Calculated properties

Within r2SCAN, cubic ordered LaMg0.5Zn0.5 (space group Fm-3m, no. 225) is found to have a computed E_gap of 0.0 eV.
Within HSE06, Y2CF2 (space group R-3m) is found to have a computed E_gap of 1.8 eV.
Within HSE06, trigonal SnBiSbO6 (space group P312, no. 149) is found to have a computed E_gap of 3.5 eV. Measurements on SnBiSbO6 (cubic pyrochlore, Fd-3m) find a band gap of 2.83 eV (powder, UV-vis diffuse reflectance).
Within HSE06, tetragonal Sn5Pb4Cs4 (space group I4mm, no. 107) is found to have a computed E_gap of 1.6 eV.
Within HSE06, RbBi3O4F2 (space group Amm2) is found to have a computed E_gap of 3.9 eV.
Within HSE06, monoclinic VLiF6 (space group C2/m, no. 12) is found to have a computed E_gap of 4.9 eV.
Within r2SCAN, C-type Lu2Si2O7 is found to have a computed E_gap of 5.3 eV. In experiments on it, the optical gap is 7.15 eV (10 K, exciton peak in synchrotron VUV luminescence excitation).
Within HSE06, triclinic Cs2Ni2As4O11 (space group P1, no. 1) is found to have a computed E_gap of 3.2 eV.
monoclinic Ru2SnO2Cl4 (space group C2/m, no. 12) was studied in HSE06, where its computed E_gap equals 1.0 eV.
Within HSE06, hexagonal Li5ON (space group P-6m2, no. 187) is found to have a computed E_gap of 2.4 eV.
Within HSE06, TlYSe2 (space group P63/mmc) is found to have a computed E_gap of 1.7 eV.
Within PBE, hexagonal Ru2USb (space group P63/mmc, no. 194) is found to have a computed E_gap of 0.0 eV.
tetragonal AuTlTe2 (space group P4/mbm, no. 127) was studied in PBE, where its computed E_gap equals 0.0 eV.
Na2SrP4O12 (space group C2) was studied in HSE06, where its computed E_gap equals 7.1 eV.
trigonal SnCl2 (space group P3, no. 143) was studied in HSE06, where its computed E_gap equals 3.8 eV. Experimentally, SnCl2 (Pnma) has a band gap of 3.9 eV (300 K, diffuse reflectance).
spinel MnO2 was studied in BEEF-vdW, where its computed E_gap equals 1.6 eV. Experiment gives MnO2 (pyrolusite, P42/mnm) a band gap of 0.25 eV.